Calculated properties

Formula; Symmetry; System; experiment; Theory; Result
YTiMoIr2; I-4m2, no. 119; -; -; DFT (r2SCAN); ΔEf -0.67 eV/atom
SrLaAgZn; Pm, no. 6; Pm order with 50% unlike pairs; -; DFT (r2SCAN); V/N 29.2 Å³ per atom
V7Ga2O6; C2/m; -; -; DFT (PBEsol); calculated band gap Eg 0.00 eV
Ba2BiSbO6; R-3, no. 148; -; volume 15.66 Å³/atom (diffraction); hybrid DFT (HSE06); V/N 15.6 Å³ per atom